Calculations on TiNi2Al3 (P4/mmm) (on the lattice of CoNi2Al3) with r2SCAN meta-GGA yield an average nearest-neighbor distance of 2.431 Å and a mean Ti-site bond distance (CN = 8) of 2.640 Å.

Calculations on trigonal HfHgTe2 (P3m1, trigonal) with r2SCAN meta-GGA yield a cell volume per atom of 35.3 A^3/atom.

Calculations on orthorhombic Ag2HgSnS2Te2 (Fmm2, orthorhombic) with HSE06 hybrid DFT (remark: doubtful) yield a hole effective mass (harmonic mean over directions) of 0.513 m0.

With MACE-MPA-0 (machine-learned potential), we obtain for tetragonal TiNb5Sb2 (P-4m2, tetragonal) a lowest Γ-point phonon frequency excluding acoustic modes (imaginary reported as negative) of 102.2 cm⁻¹.

Calculations on rhombohedral ordered Ge0.2Si0.8C (R3m, rhombohedral) with r2SCAN meta-GGA (remark: doubtful) yield a c-axis phonon thermal conductivity κph at T = 300 K of 112.8 W m⁻¹ K⁻¹.

With DFT (PBEsol), we obtain for orthorhombic NiP2 (Pnnm, orthorhombic) a cell volume per atom of 13.4 A^3/atom. When NiP2 (C2/c) is measured, the volume is 14.50 Å³/atom (diffraction).

Calculations on Cu3AsS4 (P-43m) with PET-OMAD-S (machine-learned potential) yield a lowest Γ-point phonon frequency excluding acoustic modes (imaginary reported as negative) of 73.63 cm⁻¹.

With DFT-LDA, we obtain for hexagonal Sc2PBi (P63/mmc, hexagonal) (at 2 GPa) a cell volume per atom of 20.6 A^3/atom.

With HSEsol, we obtain for Sr2YFeO6 (Fm-3m) (remark: not the ground state) a Poisson's ratio νH in the Hill approximation of 0.298, a vL (polycrystal) of 6.960 km s⁻¹, a transverse elastic wave velocity in the polycrystal of 3.732 km s⁻¹ and a θD^el of 534.2 K.

Calculations on B2 PdCu (Pm-3m) (-0.5% biaxial strain in the (111) plane) with HISS yield an average DOS within approximately ±0.2 eV of the Fermi level of 0.177 states/eV per atom, a mean Fermi speed of 11.10 10⁵ m/s, a strain energy Es of 0.693 meV/atom and a mean in-plane stress σ∥ (positive = tensile) of -1.612 GPa.

With DFT (PBEsol), we obtain for orthorhombic Ti2CdN (Cmcm, orthorhombic) an average DOS within approximately ±0.2 eV of the Fermi level of 0.692 states/eV per atom, a Voigt–Reuss–Hill shear modulus of 64.37 GPa, an E_VRH of 167.7 GPa, a Poisson's ratio νH in the Hill approximation of 0.303, a vL (polycrystal) of 5.828 km s⁻¹ and a transverse elastic wave velocity in the polycrystal of 3.099 km s⁻¹.

With SOGGA, we obtain for hexagonal Ta2NiAl3 (P63/mmc, hexagonal) a heat of formation of -0.48 eV per atom.

With HSE06 hybrid DFT, we obtain for monoclinic Fe2CoPt3 (P2/m, monoclinic) a magnetic moment per atom of 1.76 Bohr magnetons per atom.

Calculations on rhombohedral Ca2CuZn (R3m, rhombohedral) with r2SCAN+D3(BJ) yield a heat of formation of -0.12 eV per atom.

Calculations on monoclinic NaO2Cl (C2/c, monoclinic) with r2SCAN+D3(BJ) yield a cell volume per atom of 14.3 A^3/atom.

With HSE06 hybrid DFT, we obtain for AlPO4 (P21) (-2.4% biaxial strain in the (001) plane) a length of lattice vector a of 4.960 Å, a unit-cell edge length b of 8.247 Å, a cell length c of 5.129 Å, a calculated density of 2.198 g cm⁻³, an average nearest-neighbor distance of 1.554 Å and a minimum first-shell distance around Al of 1.722 Å. In the lab, unstrained AlPO4 (phase not stated) shows a density of 2.56 g/cm³ (296 K).